Simulation summary

1. Hf3TeS5 (P31m, no. 157): r²SCAN ε_elec from r2SCAN 8.50
2. Ca3(BO3)2 (Pnnm, no. 58): r²SCAN r2SCAN full-QHA average linear CTE at 300 K 8.7 ×10⁻⁶ K⁻¹, percentage of the positive CTE contribution offset by negative-Grüneisen modes at 300 K (r2SCAN) 6 %, absolute deviation of the average CLTE at 300 K from 17 × 10⁻⁶/K, calculated with r²SCAN 8.6 ×10⁻⁶ K⁻¹
3. Cu2WO4 (R-3, no. 148): r²SCAN modulus of elasticity in shear 19 GPa, modulus of elasticity in tension 52 GPa
4. ZnGaNbW2O8 (Cmc2_1, no. 36): HSE E_f -1.99 eV per atom
5. KSe3 (C2/m, no. 12): r²SCAN V/N 30.4 Å3/atom
6. Al32O47 (P1, no. 1): r²SCAN ρ_calc 3.95 g/cm^3, energy relative to competing phases 25 meV/atom, cohesive energy of the solid 6.40 eV per atom
7. ZnTa2O6 (Imm2): r2SCANh computed band-gap energy 4.27 eV; vs expt.: ZnTa2O6 (Pbcn): band gap = 4.36 eV
8. BaRe2O8 (Fddd, no. 70): r²SCAN static dielectric constant 7.7
9. OsIrGeP3 (Pm), (101) surface: r²SCAN surface formation energy 1.85 J/m^2
10. Zn5Be3Te8 (P-4, no. 81): r2SCAN with the gap of HSE06, with independent particles optical constant k of the film at 633 nm 0.00, n_film(633 nm) 2.85
11. PaMnC2 (P4/nmm, no. 129): r²SCAN magnetic moment 0.46 μB/atom
12. ScZr2N3 (I4/mmm, no. 139): r²SCAN V/N 11.8 Å3/atom
13. Ta2Nb4GaAl3 (Amm2, no. 38), elements: Nb and Ta: r2SCAN+rVV10 formation energy E_f of the most favorable Nb–Ta swap defect 0.20 eV
14. α-GeTe (R3m): G₀W₀@r2SCAN electron Fermi-surface complexity factor from one-shot GW 5.5, smallest principal electron effective mass (G₀W₀) 0.10 m0, electron effective mass m* from one-shot GW along the axis of largest mass 0.27 m0, assured electron complexity factor (G0W0) 5.5, assured electron density-of-states effective mass (G0W0) 0.53 m0
15. half-Heusler ZrCoSb: r2SCAN, Reuss's bound at 300 K bulk modulus in the Reuss approximation at T = 300 K from the r2SCAN meta-GGA 141.6 GPa; vs expt.: bulk modulus = 135 GPa
16. CsNi2CoO6 (Cmcm, no. 63): r2SCAN+U modulus of elasticity in shear 34 GPa, modulus of elasticity in tension 89 GPa
17. BaPbHf2Ge3O12 (P2_12_12_1, no. 19): HSE computed lowest direct bandgap 5.86 eV, computed fundamental gap including spin–orbit effects 5.36 eV
18. Ge4Mo3N9 (Pm): r²SCAN ρ_calc 6.43 g/cm^3, energy relative to competing phases 42 meV/atom, cohesive energy of the solid 5.06 eV per atom, electronic DOS g(EF) 0.06 per eV per atom
19. MgTi3N4 (Pm-3m, no. 221): r²SCAN minimum principal-axis plasma energy ħω_p,min 5.62 eV, plasma frequency anisotropy ωp,mid/ωp,max along the principal axes 1, fraction of incident solar radiation absorbed by a flat surface 48 %, visible light transmittance of a film 200 nm thick 4 %, plasmonic figure of merit −ε′/ε″ at 555 nm 0.00, reflectivity R(λ = 555 nm) 19 %
20. Ta2V3Ge (Cmcm, no. 63): r²SCAN r2SCAN superconducting gap anisotropy on the Fermi surface 28 %, coherence length ξ of the defect-free superconductor calculated with the r2SCAN functional 27 nm, defect-free London length λL with the r2SCAN functional 85 nm, twice the first moment of the Eliashberg function α²F(ω) in r2SCAN 375 meV², logarithmic average phonon frequency ω_log in r2SCAN 18.8 meV
21. Dy6BiO12 (R-3, no. 148), (0001) face: r²SCAN (remark: 4f levels left out) VBM depth below vacuum 6.42 eV
22. InGaVO4 (Imma): r²SCAN bulk modulus K 183 GPa
23. KTlIn2TeSe3 (P2_1, no. 4): r2SCAN+rVV10 E_f -0.83 eV per atom
24. LiCu2VS4 (P-42m): HSE computed lowest direct bandgap 2.11 eV
25. GeSi (R-3m): r²SCAN modulus of elasticity in shear 63 GPa, modulus of elasticity in tension 152 GPa
26. Nb3Mo2TcAl2 (C2, no. 5): r²SCAN V/N 16.0 Å3/atom
27. La3Al2I4 (P21/m): r2SCAN, for the best-conducting or the mean polarisation (remark: above a zero of ε1 at 0.62 eV that is too damped to count) energy ħω_pl of the lowest plasma resonance (highest-conductivity or mean polarisation) 10.58 eV
28. Y2Cu3O6 (C2/m): r2SCAN+U V/N 12.3 Å3/atom
29. MgAl2As2Se (Imm2, no. 44): HSE computed band-gap energy 2.61 eV
30. SnGe4Te5 (Cm, no. 8): HSE computed band-gap energy 0.57 eV
31. ThSnNSeI (Pmmn, no. 59), (001) face: r²SCAN surface formation energy 0.04 J/m^2
32. NbV3O8 (Cm, no. 8): r2SCAN+U ρ_calc 4.25 g/cm^3, energy relative to competing phases 30 meV/atom